{"compound": "Cu₂O₅Sr₂", "space_group": "Pbam, orthorhombic", "system": "+2.4% uniaxial strain along [100], other dimensions held", "method": "PET-OMAD-S (machine-learned potential)", "E_strain [meV atom⁻¹]": 3.501, "stress along the uniaxial loading direction (positive for tension) [GPa]": 3.746}
{"compound": "MoSe₆V₂", "space_group": "P6̄m2, hexagonal", "system": "+1% uniaxial strain along [11-20]", "method": "HSE06", "largest local spin magnetic moment μ_spin [μB]": 1.283}
{"compound": "RhV", "space_group": "P4/mmm, tetragonal", "system": "+2% uniaxial strain along [100]", "method": "HSE06", "calculated energy band gap [eV]": 0.0}
{"compound": "Cu₂Ni₃Pt", "space_group": "P3̄m1, trigonal", "method": "MVS", "average DOS within approximately ±0.4 eV of the Fermi level [states/eV per atom]": 1.021, "spin polarization near the Fermi level [%]": -70.27, "largest local spin magnetic moment μ_spin [μB]": 0.736}
{"compound": "ordered W₀.₂₅Mo₀.₇₅Se₂", "space_group": "P6̄m2, hexagonal", "system": "-3% biaxial strain in the (0001) plane", "method": "r2SCAN", "average electron effective mass [m₀]": 0.46}
{"compound": "TlCrO2Cl2", "space_group": "Pmm2", "system": "spins ferromagnetic", "method": "PBE0", "magnetic moment per atom [μ_B/atom]": 0.5}
{"compound": "NiP₂U", "space_group": "P4/nmm, tetragonal", "method": "PET-OMat-S (machine-learned potential)", "lowest optical-branch frequency at the BZ center (negative for an imaginary mode) [cm-1]": 79.96}
{"compound": "Ca2TiO3F2", "space_group": "P4/nmm", "method": "r2SCAN", "reciprocal of the direction-averaged inverse hole effective mass [m₀]": 1.413}
{"compound": "C₈H₅NiS₅", "space_group": "P2₁, monoclinic", "system": "at 6 GPa", "method": "HISS", "magnetic moment per atom [μ_B/atom]": 0.1}
{"compound": "CaMn2Sb2", "space_group": "P-3m1", "method": "HSE06", "remark": "not the ground state", "average DOS within approximately ±0.2 eV of the Fermi level [states/eV per atom]": 0.315, "spin polarization near the Fermi level [%]": -24.19, "largest local spin magnetic moment μ_spin [μB]": 4.287, "measured": "ordered moment = 2.8 μB (trigonal CaAl2Si2-type, for Mn, neutron diffraction)"}
{"compound": "Ag₃Pd₅Sn₄Zr₄", "space_group": "P4̄3m, cubic", "method": "PET-OMat-S (machine-learned potential)", "formation enthalpy [eV atom⁻¹]": -0.5}
{"compound": "CoB", "space_group": "I41/amd", "method": "r2SCAN-L", "calculated energy band gap [eV]": 0.0, "measured": "CoB (Pnma): band gap = 0 eV (a metal, no gap)"}
{"compound": "Fe₂N₃NaSr₂", "space_group": "C2/c, monoclinic", "method": "PBEsol", "calculated energy band gap [eV]": 0.2}
{"compound": "Cd₂Se₃Te₂Zn₃", "space_group": "R3m, rhombohedral", "system": "at 0.5 GPa", "method": "HSE06", "volume per atom [Å3/atom]": 27}
{"compound": "F₆MoTl", "space_group": "R3̄, rhombohedral", "method": "r2SCAN", "remark": "doubtful: it relaxed to a cell whose proportions differ from the given one's by over 8%", "magnetic moment per atom [μ_B/atom]": 0.1}
{"compound": "Mo₄ReS₉Te", "space_group": "Cm, monoclinic", "system": "-2.4% biaxial strain in the (001) plane, other dimensions held", "method": "rVV10", "⟨d_NN⟩ [Å]": 2.439, "shortest Re nearest-neighbour distance [Å]": 2.402, "longest Re bond length in the first coordination shell [Å]": 2.429}